PBEsol gives Ga5P2As2Sb (R3m) a volume of 22.8 Å³ per atom.
GFN1-xTB (tight binding) predicts that Si3Ge7 (I-4m2) has a volume of 23.5 Å³ per atom.
PBEsol predicts that NiPt3 (P4/nmm) has a volume of 13.9 Å³ per atom.
vdW-DF-cx predicts that fluorine (I4/m) (at a pressure of 8 GPa) has a volume of 10.9 Å³ per atom.
rMS-RPBEl gives TiTa2Mo (Immm) a volume of 17.0 Å³ per atom.
r2SCAN gives Co3Si (P63/mmc) a volume of 10.6 Å³ per atom.
r2SCAN gives Cu2ZnSnS4 (Ama2) a volume of 20.0 Å³ per atom. In experiments on Cu2ZnSnS4 (I-4), the volume is 20.02 Å³/atom (293 K, diffraction).
SevenNet-l3i5 (machine-learned potential) predicts that Sc5Co4Pb (P4/mmm) has a volume of 17.2 Å³ per atom.
PBEsol gives α-TiAu a volume of 16.4 Å³ per atom. Experiment gives TiAu (Pm-3m) a volume of 17.23 Å³/atom (diffraction).
PBEsol predicts that Ta2IrAl3 (P63/mmc) (at 8 GPa) has a volume of 14.6 Å³ per atom.
PBEsol predicts that Hf3Ni3Ge2Si (P-62m) has a volume of 14.7 Å³ per atom.
r2SCAN predicts that Na2ScRuO6 (P4/mmm) (P4/mmm-ordered, unlike-pair fraction 33%) has a volume of 12.3 Å³ per atom.
PBEsol predicts that KPN5O2 (P21/c) has a volume of 16.0 Å³ per atom.
AM05 gives potassium fluoride (Fm-3m) a volume of 19.5 Å³ per atom. As measured, it has a volume of 19.11 Å³/atom (diffraction).
r2SCAN predicts that Hf2TiPd4Bi4 (Pm) has a volume of 22.1 Å³ per atom.
r2SCAN predicts that InTe (Fm-3m) (-1.2% uniaxial strain along [111]) has a volume of 30.1 Å³ per atom. Measurements on unstrained InTe (Fm-3m) find a volume of 29.22 Å³/atom (diffraction).
PET-OMAD-S (machine-learned potential) gives MgAg2GeTe4 (Fmm2) a volume of 31.3 Å³ per atom.
MACE-MPA-0 (machine-learned potential) predicts that TiMo4 (C2/m) has a volume of 15.8 Å³ per atom.
r2SCAN+D3(BJ) predicts that xenon (P63/mmc) has a volume of 61.2 Å³ per atom.
r2SCAN predicts that Ba3Ti2O7 (Imm2) has a volume of 14.3 Å³ per atom.
r2SCAN gives Ca4SbBr5 (C2/m) (uniaxial [010] strain of +3%) a volume of 34.0 Å³ per atom.
SCAN predicts that L12 ScIr3 (Pm-3m) (at 2 GPa) has a volume of 14.4 Å³ per atom.
r2SCAN+rVV10 gives InGaSSe2 (P3m1) a volume of 23.0 Å³ per atom.
PBEsol gives TlInSe (C2/m) (+0.5% biaxial strain in the (001) plane) a volume of 28.3 Å³ per atom.